Simulation summary

When monoclinic HfZr₃N₄ (C2/m) (-3% uniaxial strain parallel to [100]) is calculated with r2SCAN, the electronic DOS in a window of about ±0.2 eV centered on the Fermi energy is 0.301 states/eV per atom, the energy difference ΔE with respect to the unstrained lattice is 11.88 meV per atom and the uniaxial stress σ (positive in tension) is -10.54 GPa.
When rhombohedral CuBiTe₂ (R3̄m) (under 6 GPa pressure) is calculated with PBEsol, the electronic DOS in a window of about ±0.2 eV centered on the Fermi energy is 0.367 states/eV per atom and the Fermi-surface average of v_F is 7.995 10⁵ m/s.
When tetragonal monostrontium ruthenate (I4/mcm) (+2.4% uniaxial strain parallel to [100]) is calculated with WC, the electronic DOS in a window of about ±0.2 eV centered on the Fermi energy is 0.570 states/eV per atom, the DOS spin polarization near E_F is -19.05 % and the maximum site-projected spin moment is 1.023 μB. Experiment gives unstrained SrRuO3 (Pnma) an ordered moment of 1.4 μB (for Ru, neutron powder diffraction).
When CaF2-type nickel disilicide (+1.5% uniaxial strain parallel to [001]) is calculated with r2SCAN, the electronic DOS in a window of about ±0.2 eV centered on the Fermi energy is 0.273 states/eV per atom, the Fermi-surface average of v_F is 6.721 10⁵ m/s, the energy difference ΔE with respect to the unstrained lattice is 0.745 meV per atom and the uniaxial stress σ (positive in tension) is 1.401 GPa.
When tetragonal Na₂NdBiSb (P4/nmm) is calculated with PBE, the electronic DOS in a window of about ±0.2 eV centered on the Fermi energy is 3.748 states/eV per atom, the DOS spin polarization near E_F is 97.27 % and the maximum site-projected spin moment is 3.538 μB.
We ran r2SCAN on MoRuN2 (P3m1) (at 10 GPa) and found that its electronic DOS in a window of about ±0.2 eV centered on the Fermi energy is 0.609 states/eV per atom.
When orthorhombic Pd₂InBi (Pmn2₁) is calculated with PBEsol, the electronic DOS in a window of about ±0.2 eV centered on the Fermi energy is 0.428 states/eV per atom.
We ran PBE on hexagonal RbLi₂CuS₂ (P6̄m2) (remark: doubtful) and found that its electronic DOS in a window of about ±0.2 eV centered on the Fermi energy is 0.049 states/eV per atom.
When cubic Li₃Hg (Fm3̄m) is calculated with PBE, the electronic DOS in a window of about ±0.2 eV centered on the Fermi energy is 0.405 states/eV per atom and the Fermi-surface average of v_F is 8.057 10⁵ m/s.
When L10 TiGa (P4/mmm) (-1.2% uniaxial strain along [001]) is calculated with PBE, the electronic DOS in a window of about ±0.2 eV centered on the Fermi energy is 0.732 states/eV per atom, the Fermi-surface average of v_F is 4.158 10⁵ m/s, the energy difference ΔE with respect to the unstrained lattice is 1.157 meV per atom and the uniaxial stress σ (positive in tension) is -1.475 GPa.
We ran PBE+D3(BJ) on CdI2-type platinum(IV) selenide (under 1 GPa pressure) and found that its electronic DOS in a window of about ±0.2 eV centered on the Fermi energy is 0.250 states/eV per atom.
When C15 LaPt2 (Fd-3m) is calculated with WC, the electronic DOS in a window of about ±0.2 eV centered on the Fermi energy is 0.392 states/eV per atom.